Computed values

AgLuSe2 (space group P-3m1, No. 164) by HSE06 -> calculated electronic band gap 1.97 eV
TiCu2Cs2Se4 (space group P4_2/mcm, No. 132) by HSE06 -> calculated electronic band gap 2.24 eV
GaSi3P (space group R3m, No. 160) by r2SCAN -> electron density-of-states effective mass 1.59 m0, minimum directional electron effective mass 0.26 m0, largest principal value of the conduction-band effective mass tensor 0.94 m0, CB to CB+1 separation ΔE at the CBM k-point 0.50 eV, m*_DOS,h 0.89 m0, smallest principal effective mass of holes 0.22 m0
MgBCH (space group P2/m) by r2SCAN -> mean atomic volume 9.4 A^3/atom
TiCu3TlSe4 (space group P-43m, No. 215) by r2SCAN+rVV10 -> total magnetic moment per atom 0.00 μB/atom
SnZnSrSe4 (space group I222, No. 23) by r2SCAN+rVV10 -> total magnetic moment per atom 0.00 μB/atom
DySI (space group Pmmn, No. 59) by r2SCAN+D4 (remark: without LO-TO splitting) -> highest Γ-point phonon frequency 313 1/cm
Cu3Na2KSb2 (space group R-3m, No. 166) by r2SCAN -> total magnetic moment per atom 0.00 μB/atom
La3Si2As2 (space group R-3m) by PBEsol, at 300 K with vibrations -> V(300 K) from PBEsol including phonons 25.41 A^3/atom
TlSbP2S6 (space group P2_1, No. 4) by r2SCAN+rVV10 -> E_f -0.39 eV/atom
LiLaF4 (space group Amm2) by r2SCAN -> total magnetic moment per atom 0.00 μB/atom
SrAsH (space group Cmcm, No. 63) by r2SCAN -> total magnetic moment per atom 0.00 μB/atom
PdMg2Sb (space group Fm-3m, No. 225) by PBEsol -> mean atomic volume 19.1 A^3/atom
vacancy-ordered double perovskite cesium zirconium chloride by r2SCAN+rVV10 -> mean atomic volume 30.5 A^3/atom; vs measured: volume 31.31 Å³/atom (diffraction)
KPtB (space group Cmce) by r2SCAN -> hyperbolic window width ΔE 0.34 eV, CIELAB chroma C*_ab 15, L* value 75, colour coordinate a* -1, CIELAB b* 15, smallest principal value of ħω_p 1.01 eV
SnCdK2S4 (space group I-4, No. 82) by DD-RSH-CAM with spin-orbit coupling -> calculated DD-RSH-CAM direct–fundamental gap difference E_g,dir − E_g 0.00 eV
sodium orthoniobate (space group I-43m, No. 217) by r2SCAN -> total magnetic moment per atom 0.00 μB/atom
Ru3NiLi2Si2 (space group P-4m2, No. 115), wavelength: 633, thickness: 10 by r2SCAN, from the optical spectrum -> free-carrier plasma energy 5.97 eV
zinc selenocyanate (space group P2_12_12_1, No. 19) by r2SCAN -> total magnetic moment per atom 0.00 μB/atom
Au2CaSi2 (space group I4/mmm, No. 139) by phonons alone in r2SCAN, at 300 K -> electron MFP at room temperature from r²SCAN 11.4 nm
rubidium tribromide (space group Cmc2_1, No. 36) by r2SCAN+rVV10 -> mean atomic volume 35.9 A^3/atom
alpha-potassium tetrabromozincate by HSE06, on the structure from r2SCAN+rVV10, of the electrons alone, at long wavelengths -> birefringence at the HSE06 level 0.007, n (HSE06) 1.665
PbGe2S3 (space group Cmc21) by HSE06 -> calculated electronic band gap 1.40 eV
YCu (space group Pm-3m), wavelength: 555, thickness: 10 by PBEsol, from the optical spectrum -> free-carrier plasma energy 5.23 eV